With SevenNet-l3i5 (machine-learned potential), we obtain for Sn2Ge3Se2TeS2 in Cm (remark: doubtful: the cell and its end members may not have kept one structure) an energy of mixing from Sn2Ge3Se2Te3 and Sn2Ge3Se2S3 in the Cm structure of 3.512 meV/atom.

With GGA-PBE, we obtain for Sb_Te (next to 3 Cd and 1 Zn) in ordered Cd0.5Zn0.5Se0.5Te0.5 in P3m1, No. 156 (12.5% Sb) a lattice constant a of 4.337 Å, a lattice constant c of 14.54 Å, a mean distance from the doped site to its 4 nearest neighbours of 2.737 Å and a change in volume per atom of -0.377 %.

With GGA-PBE, we obtain for A15 Nb3Sn in Pm-3n a formation energy of -0.18 eV per atom. Experimentally, NbSn0.3333 (alloy, Pm-3n) has a formation enthalpy of -21.59 kJ/mol (298 K, Knudsen effusion mass spectrometry at high temperature).

With PET-OMat-S (machine-learned potential), we obtain for V_Li^{0} in Heusler LiPd2Ge (32-atom cell, from the pure elements) a formation energy of 1.29 eV.

Calculations on RuNiAgAl2 in I4mm with GGA-PBEsol (remark: without LO-TO splitting) yield a highest zone-center phonon frequency of 335 cm⁻¹.

With GGA-PBEsol, we obtain for the (110) surface of TiNbCN in P4/mmm (8.7 Å film) a surface energy of 1.57 J/m².

Calculations on ordered InP0.5As0.5 in P3m1, No. 156 with PBE+D3(BJ) (remark: doubtful: it includes the strain energy of another functional's geometry) yield a formation energy of -0.16 eV per atom.

With LDA, we obtain for V_O^{0} in CsO2 (cesium superoxide) in I4/mmm, No. 139 (under -2% of biaxial strain in the (001) plane, 24-atom cell, Cs-rich) (remark: doubtful: it includes the strain energy of another functional's geometry) a formation energy of 0.65 eV.

Calculations on the (001) surface of B20 RhGe in P213 (4.8 Å film) with GGA-PBE yield a calculated band gap of 0.00 eV. Measurements on bulk RhGe (P213) find a band gap of 0 eV (metallic, no gap).

Calculations on V_In^{0} (site 4 of 4) in indium gallium aluminum antimonide In4GaAlSb6 in Pm, No. 6 (24-atom cell, from the pure elements) with PW91 (remark: doubtful: it includes the strain energy of another functional's geometry) yield a formation energy of 1.95 eV.

Calculations on a neutral Te vacancy in TaMoS3Te in P3m1 (24-atom cell, from the pure elements) with r2SCAN+rVV10 (remark: doubtful: it includes the strain energy of another functional's geometry) yield a formation energy of 2.11 eV.

With GGA-PBEsol, we obtain for a (110)-oriented surface of B3 aluminum phosphide (13.6 Å film) an electron affinity of 4.78 eV.

Calculations on a neutral C vacancy (site 2 of 3) in Si3C2Ge in Pmm2 (24-atom cell, from the pure elements) with GGA-PBE yield a formation energy of 2.21 eV.

With PBE0@PBE, we obtain for a (110)-oriented surface of thortveitite-type cadmium pyroarsenate in C2/m, No. 12 (16.7 Å film) a calculated smallest direct gap of 4.476 eV.

Calculations on BiSbSeTe2 in R3m, No. 160 with HSE (remark: doubtful: the step to a band edge, which was taken from another method's bands, may not hold here) yield a calculated smallest direct gap of 0.202 eV.

Calculations on a neutral As-on-Ca antisite in CaInAl2As in P3m1 (30-atom cell, from the pure elements) with PET-OMAD-S (machine-learned potential) yield a formation energy of 2.41 eV.

With revPBE, we obtain for a (110)-oriented surface of rocksalt indium phosphide in Fm-3m, No. 225 (7.7 Å film) a surface energy of 0.44 J/m². As measured, InP (F-43m) has a surface energy of 0.86 J/m² ((110) face, fracture surface energy).

Calculations on a (010)-oriented surface of TiW2 intermetallic in Cmmm, No. 65 (13.5 Å film) with r²SCAN yield a surface energy of 2.87 J/m².

With PET-MAD-S 1.6 (machine-learned potential), we obtain for Pb_In in ordered In0.5Ga0.5Sb0.5As0.5 in R3m, No. 160 (1 in 7) a substitution energy of 0.90 eV.

With GGA-PBE, we obtain for Sc6AlInN8 in P2/m a lattice constant a of 5.528 Å, a lattice constant b of 3.190 Å and a lattice constant c of 10.48 Å.

Calculations on the (100) surface of TiVO4 in I-4m2 (7.5 Å film) with GGA-PBE yield a surface energy of 0.42 J/m².

With rev-vdW-DF2, we obtain for Hf2CSi in Imm2, No. 44 (remark: doubtful: it includes the strain energy of another functional's geometry) a formation energy of -0.33 eV per atom.

With GGA-PBE, we obtain for Si_Ge^{0} (site 3 of 4) in ordered Ge2Sn0.5Si0.5N4 in P1, No. 1 (28-atom cell) a calculated widest gap near the Fermi level of 1.392 eV and a calculated gap between filled and empty levels of 1.392 eV.

Calculations on SnC (tin carbide) in P3m1, No. 156 with GGA-PBE yield a density of states within about 0.2 eV of the Fermi level of 0.110 states/eV per atom.

Calculations on Si_Sb in marcasite chromium diantimonide (1 in 16) with MACE-MPA-0 (machine-learned potential) (remark: not the ground state) yield a substitution energy of 0.63 eV.

Calculations on the magnesium zinc oxide Mg2ZnO3 in C2/m, No. 12 with GGA-PBEsol yield a shortest distance between two atoms of 2.091 Å.

Calculations on a (110)-oriented surface of cubic zinc telluride (8.7 Å film) with GGA-PBE yield an ionization potential of 5.23 eV. In the lab, it shows an ionisation energy of 5.75 eV ((110) face).

With GGA-PBE, we obtain for a (110)-oriented surface of FeNi2 intermetallic in I4/mmm, No. 139 (7.1 Å film) a work function of 4.61 eV.

Calculations on β-InGaO3 with GGA-PBEsol yield a volume of 12.4 Å³ per atom. In experiments on InGaO3 (P63/mmc), the volume is 11.42 Å³/atom (diffraction).

Calculations on ordered Mg0.5Zn0.5Se in P3m1, No. 156 with GGA-PBEsol yield a volume of 24.3 Å³ per atom.

Calculations on SrCaC2H4O6Cl2 in Cm, No. 8 with MACE-MPA-0 (machine-learned potential) yield a formation energy of -1.85 eV per atom.

Calculations on LiZrTa in P63/mmc with PET-OMat-S (machine-learned potential) yield a formation energy of 0.31 eV per atom.